Simulation summary

CsGaH2 in No. 62 was studied in hybrid DFT (HSE06), where its calculated band gap E_g equals 1.9 eV. Th2H(NH2)N2 in Cm was studied in r²SCAN+rVV10, where its calculated band gap E_g equals 2.3 eV. CsK2BN2 in No. 139 was studied in DFT (r2SCAN), where its calculated band gap E_g equals 2.4 eV. Within hybrid DFT (HSE06), Si2O3Cl2 in No. 150 is found to have a calculated band gap E_g of 7.3 eV. KLiBi2O6 in R3 was studied in HSE06+D3, where its calculated band gap E_g equals 3.2 eV. Within hybrid DFT (HSE06), Li2Cu2SiS4 in No. 62 is found to have a calculated band gap E_g of 3.5 eV. Within DFT (r2SCAN), EuThF6 in No. 187 is found to have a calculated band gap E_g of 0.0 eV. BiCuO2 in P21/m was studied in hybrid DFT (HSE06), where its calculated band gap E_g equals 1.8 eV. Within hybrid DFT (HSE06), NaTmF4 in No. 141 (remark: 4f levels left out) is found to have a calculated band gap E_g of 9.4 eV. hexagonal BaBr2 in P-62m was studied in hybrid DFT (HSE06), where its calculated band gap E_g equals 4.9 eV. Rb7Al3O8 in No. 119 was studied in hybrid DFT (HSE06), where its calculated band gap E_g equals 2.3 eV. Pb2ZnTeO6 in Fm-3m was studied in hybrid DFT (HSE06), where its calculated band gap E_g equals 2.9 eV. Within DFT (r2SCAN), MgSn(BO3)2 in No. 148 is found to have a calculated band gap E_g of 4.7 eV. Within hybrid DFT (HSE06), ScRhV2O8 in No. 12 is found to have a calculated band gap E_g of 3.2 eV. Within DFT (r2SCAN), Ti5Sn2C4 in No. 166 is found to have a calculated band gap E_g of 0.0 eV. Within hybrid DFT (HSE06), half-Heusler ScPtSb in F-43m is found to have a calculated band gap E_g of 0.9 eV. Within r²SCAN+rVV10, Pd3SnH in Pm-3m is found to have a calculated band gap E_g of 0.0 eV. Within r²SCAN+rVV10, cubic perovskite BZO is found to have a calculated band gap E_g of 3.7 eV. Measurements on it find a band gap of 5.0 eV (perovskite, powder, optical spectroscopy). GaAlS3 in Pnma was studied in hybrid DFT (HSE06), where its calculated band gap E_g equals 3.3 eV. scheelite-type CaZnF4 was studied in hybrid DFT (HSE06), where its calculated band gap E_g equals 7.8 eV. Within hybrid DFT (HSE06), SnGeO2 in P-1 is found to have a calculated band gap E_g of 2.2 eV. Within hybrid DFT (HSE06), CsFe(CN)3 in Fm-3m is found to have a calculated band gap E_g of 5.1 eV. Within hybrid DFT (HSE06), Sn3Sb2Se6 in Pnma is found to have a calculated band gap E_g of 1.0 eV. Hg3Te2Br2 in No. 199 was studied in hybrid DFT (HSE06), where its calculated band gap E_g equals 2.5 eV. Measurements on Hg3Te2Br2 (I213) find a band gap of 2.7 eV (cubic). Li2HfN2 in No. 164 was studied in hybrid DFT (HSE06), where its calculated band gap E_g equals 2.9 eV. Within DFT (r2SCAN), PbTh(PO4)2 in No. 119 is found to have a calculated band gap E_g of 4.4 eV. Within r²SCAN+rVV10, radium telluride in No. 221 is found to have a calculated band gap E_g of 1.5 eV. Within hybrid DFT (HSE06), HfSnO4 in Pnc2 is found to have a calculated band gap E_g of 4.8 eV. Within hybrid DFT (HSE06), SrAlSiH in No. 156 is found to have a calculated band gap E_g of 1.1 eV. In experiments on SrAlSiH (P3m1), the band gap is 0.63 eV (powder, optical absorption). Within GW (G0W0@r²SCAN), scandium oxyfluoride in No. 43 is found to have a calculated band gap E_g of 7.6 eV. Within hybrid DFT (HSE06), indium(III) arsenate in No. 141 is found to have a calculated band gap E_g of 3.9 eV. Within DFT (r2SCAN), SrAlH4I in No. 2 is found to have a calculated band gap E_g of 4.2 eV.